PBEsol predicts that Be2 Cd1 Se2 Te2 Zn1 (Cm, no. 8) has a formation energy per atom of -0.48 eV atom⁻¹.
r2SCAN gives a selenium-for-nitrogen substitution (site 3 of 5) in Ga6 N5 P1 (Cm, no. 8) (1/10 substitution) a unit-cell parameter a of 17.77 Å, a lattice constant b of 3.348 Å, a lattice parameter c of 5.444 Å, an avg. dopant–NN distance (4 neighbors) of 2.406 Å and a relative change in volume per atom of 6.731 %.
AM05 gives As4 Hf1 Mg2 Si1 (I4̄, no. 82) (remark: doubtful: it includes the strain energy of another functional's geometry) a mixing enthalpy with respect to I4̄2d MgSiAs₂ and I4̄2d MgHfAs₂ of 33.93 meV atom⁻¹.
LDA gives SnGeSe2 (Pmc21) (remark: doubtful: it includes the strain energy of another functional's geometry) a formation energy per atom of -0.26 eV atom⁻¹.
HSE06@PBE gives a (0001)-oriented surface of Na3As-type Na₃Sb (4.8 Å thick layer) a CBM depth below vacuum of 2.00 eV. Measurements on Na3Sb (hexagonal, P63/mmc) find an electron affinity of 2.5 eV (n-type).
PET-OMAD-S (machine-learned potential) gives a (1 0 0)-oriented surface of aluminum gallium nitride AlGaN₂ (Pca2₁, no. 29) (11.0 Å thick layer) a surface energy σ of 1.98 J/m^2.
PBEsol predicts that the titanium vanadium oxide Ti₃VO₈ (C2/m, no. 12) has a largest local spin magnetic moment μ_spin of 0.658 μB.
PET-OMAD-S (machine-learned potential) gives Ga2 Se1 Te3 Tl2 (Pma2, no. 28) a formation energy per atom of -0.37 eV atom⁻¹.
PBE predicts that a neutral vacancy on the magnesium sublattice (site 3 of 3) in magnesium cadmium zinc oxide Mg₃CdZn₄O₈ (Pm, no. 6) (supercell size: 32 atoms) has an avg. 1NN radial relaxation around the defect (+ outward, − inward) of 0.201 Å and a max. displacement of host atoms of 0.369 Å.
PBE predicts that a (112̄0)-oriented surface of hafnium tantalum carbide HfTaC₂ (R3̄m, no. 166) (6.3 Å thick layer) has a calculated bandgap energy of 0.00 eV.
PBE gives a (112̄0)-oriented surface of Ge1 Si2 Sn1 (P3m1, no. 156) (6.1 Å film with H-terminated surfaces) a CBM depth below vacuum of 3.15 eV.
PBE gives an arsenic-for-sulfur substitution in S2 Se3 Sn5 (C2/m, no. 12) (1/6 substitution) a unit-cell parameter a of 7.325 Å, a lattice constant b of 4.197 Å, a lattice parameter c of 17.46 Å, an avg. dopant–NN distance (6 neighbors) of 2.909 Å and a relative change in volume per atom of -0.247 %.
rSCAN predicts that a (1 0 0)-oriented surface of matlockite-type BaHCl (6.6 Å thick layer) has a CBM depth below vacuum of 1.09 eV.
PBE+D3 predicts that CsGaS₂-mC16 (remark: doubtful: it includes the strain energy of another functional's geometry) has a formation energy per atom of -1.19 eV atom⁻¹.
PBEsol gives the gadolinium chloride GdCl₃ (P6₃/m, no. 176) a net magnetization of 1.75 μB/atom. In experiments on it, the saturation moment per atom is 1.75 μB.
LDA gives a boron-for-silicon substitution (next to 1 C) in C1 Ge2 Si2 Sn1 (P3m1, no. 156) (ε_biaxial = -2%, strain plane (0001) in the ordered-cell basis, B doping level 25%) (remark: doubtful) a total magnetization of the cell of 0.188 μB and a largest local spin magnetic moment μ_spin of 0.016 μB.
PBEsol gives RbK2TaO8 (I-4) a calculated bandgap energy of 3.16 eV.
PBEsol gives the (10-10) surface of SnSiGe2 (P63mc) (7.1 Å film, hydrogen-capped) a z_max − z_min of the non-H nuclei in the slab of 5.977 Å and a shortest distance between non-H atoms of 2.409 Å.
r2SCAN gives Al7 As4 B1 Sb4 (Pm, no. 6) an average DOS within approximately ±0.4 eV of the Fermi level of 0.045 states/eV per atom and a mixing enthalpy with respect to R3m B₂SbAs and R3m Al₂SbAs of 110.5 meV atom⁻¹.
rev-vdW-DF2 gives a sheet of 2H-WS2 (P63/mmc) (4 layers) a CBM depth below vacuum of 4.26 eV. Measurements on WS2 (R3m) find an electron affinity of 3.62 eV (film, 1 layer, inverse photoemission with UPS).
PBE gives a (112̄0)-oriented surface of Mn1 O1 Te1 Zn1 (P3m1, no. 156) (3.9 Å thick layer) a largest local spin magnetic moment μ_spin of 4.343 μB.
LAK gives Pb4SSeTe2 (R3m) (remark: doubtful: it includes the strain energy of another functional's geometry) a formation energy per atom of -0.52 eV atom⁻¹.
HSE06@PBE predicts that a neutral vacancy on the oxygen sublattice (next to 4 Zn) in magnesium zinc oxide MgZn₂O₃ (I4̄m2, no. 119) (-2.4% biaxial strain in the (001) plane, 30-atom supercell) has a calculated max. energy gap near EF of 3.517 eV and a calculated energy gap between occupied and unoccupied states of 3.517 eV. As measured, MgZn2O3 (alloy, P63mc) has a band gap of 3.99 eV (film, optical transmission).
vdW-DF-C09 gives a (0 1 0)-oriented surface of tungsten titanium oxide WTiO₄ (Cmmm, no. 65) (6.9 Å thick layer) an average DOS within approximately ±0.2 eV of the Fermi level of 0.740 states/eV per atom.
PBEsol gives intermetallic FeCo₅ (Cm, no. 8) (remark: doubtful: the cell may not be fully relaxed) a unit-cell parameter a of 12.76 Å, a lattice constant b of 2.454 Å and a lattice parameter c of 9.079 Å.
HSE06@PBE predicts that a (112̄0)-oriented surface of wurtzite SnC (3.5 Å film with H-terminated surfaces) has a calculated bandgap energy of 4.60 eV.
rev-vdW-DF2 predicts that a (1 1 0)-oriented surface of zirconium silicide ZrSi₂ (Fddd, no. 70) (11.0 Å thick layer) has a workfunction of 4.10 eV. Measurements on ZrSi2 (Cmcm) find a work function of 3.95 eV.
PW91 predicts that the molybdenum chromium tungsten boride Mo₂CrWB₁₆ (P1̄, no. 2) has an average DOS within approximately ±0.4 eV of the Fermi level of 0.115 states/eV per atom.
r2SCAN predicts that a neutral vacancy on the lithium sublattice in lithium carbide LiC (Immm, no. 71) (32-atom simulation cell, C-rich chemical potentials) (remark: doubtful: it includes the strain energy of another functional's geometry) has an E_f of 4.29 eV.
r2SCANh gives an yttrium-for-zirconium substitution in hafnium zirconium oxide HfZrO₄ (I4̄m2, no. 119) (20% Y-doped) (remark: doubtful: the cells may be in different spin or electronic states, so their differences needn't come from the stated change) a calculated max. energy gap near EF of 5.089 eV.
HSE06@PBE gives a (1 1 0)-oriented surface of Br1 Cl1 Li2 (P4/mmm, no. 123) (5.3 Å thick layer) a calculated minimum direct band gap of 6.543 eV.
PBE predicts that Ga4AlAs5 (R3m) has an electron effective mass of 0.02 m_0.